HgInAl (F-43m) | DFT-PBE | cell volume per atom: 25.2 Å^3/atom
Zr$_{2}$Nb$_{2}$CN$_{3}$ (I4/mmm, tetragonal), 10 GPa | DFT-PBEsol | DOS near E$_{F}$ (about ±0.2 eV): 0.354 states/eV per atom
germanium monosulfide, atomically thin sheet, +1.2% in-plane biaxial strain | GLLB-SC | conduction-band effective mass: 0.48 mₑ
GaAl$_{2}$P$_{3}$ (P3m1, trigonal) | HSE06@PBE | calculated E$_{g}$: 2.26 eV
VFe$_{3}$N (Pm$\bar{3}$m, cubic) | MACE-MPA-0 (machine-learned potential) | lowest optical-branch frequency at the BZ center (negative for an imaginary mode): 85.82 cm⁻¹
AuMn2TiO4 (Pmmm) | DFT (LDA) | cell volume per atom: 11.2 Å^3/atom
wurtzite GaP (P63mc) | PBE+D3(BJ) | calculated direct gap E$_{g}$,dir: 1.362 eV; vs expt.: GaP (P63mc): band gap = 2.19 eV (nanostructure, film, 10 K, photoluminescence excitation)
SiGe (P3m1, trigonal), 3 GPa | AM05 | calculated direct gap E$_{g}$,dir: 0.899 eV
GaAlNP (P3m1, trigonal), 6 GPa | DFT-PBEsol | lowest optical-branch frequency at the BZ center (negative for an imaginary mode): 54.36 cm⁻¹
Cu$_{2}$InGaSe$_{4}$ (I$\bar{4}$, tetragonal), ε$_{biax}$ = -1% in the (001) plane | DFT-PBE | ΔE vs. the undeformed cell: 1.146 meV atom⁻¹ | direction-averaged in-plane stress σ$_{ip}$ (positive for tension): -0.692 GPa
HfTiSi$_{2}$ (P2$_{1}$/m, monoclinic), -2.4% [100] uniaxial strain | PET-OMAD-S (machine-learned potential) | cell volume per atom: 15.5 Å^3/atom
Pt$_{3}$ISn$_{2}$N (R3m, rhombohedral) | rSCAN (remark: doubtful: it includes the strain energy of another functional's geometry) | E$_{f}$: 0.07 eV/atom